DFT results

Task: estimate the r2SCAN+U result for MnAu₂O₄ [I4₁/a, No. 88].
Answer: average volume per atom 12.2 Å³/atom

Q: What does DFT-r2SCAN give for TlCr(SO₄)₂ [P3̄, No. 147]?
A: The average volume per atom is 13.9 Å³/atom.

Q: What does r2SCAN+rVV10 give for IrTe2 [Pa-3]?
A: The average volume per atom is 22.6 Å³/atom.
Experiment gives IrTe2 (C2) a volume of 23.77 Å³/atom (100 K, diffraction).

Q: What does DFT-r2SCAN give for Sr₂FeSbO₆ [I4/m, No. 87]?
A: The average volume per atom is 12.4 Å³/atom.

Task: estimate the DFT-r2SCAN result for pyrite-type RuSe₂.
Answer: average volume per atom 17.7 Å³/atom
Experiment gives it a volume of 17.42 Å³/atom (diffraction).

Q: What does r2SCAN+rVV10 give for RbY₂SbS₅ [Fmmm, No. 69]?
A: The average volume per atom is 27.0 Å³/atom.

Task: estimate the DFT-PBE result for Ir3Sn [Pm-3m].
Answer: average volume per atom 15.8 Å³/atom

Task: estimate the HSEsol result for K3Au3Sb2 [R-3m].
Answer: average volume per atom 29.8 Å³/atom
When it is measured, the volume is 29.83 Å³/atom (diffraction).

Q: What does DFT-r2SCAN give for CsTl₂F₆ [Fm3̄m, No. 225] (spin polarisation off)?
A: The average volume per atom is 20.5 Å³/atom.

Task: estimate the r2SCAN+U result for Fe₅F₁₄ [Cmmm, No. 65].
Answer: average volume per atom 15.6 Å³/atom

Task: estimate the DFT-r2SCAN result for BiPtTe [P3m1, No. 156].
Answer: average volume per atom 26.6 Å³/atom

Task: estimate the r2SCAN+U result for Na2Fe2O5 [Pbam].
Answer: average volume per atom 11.2 Å³/atom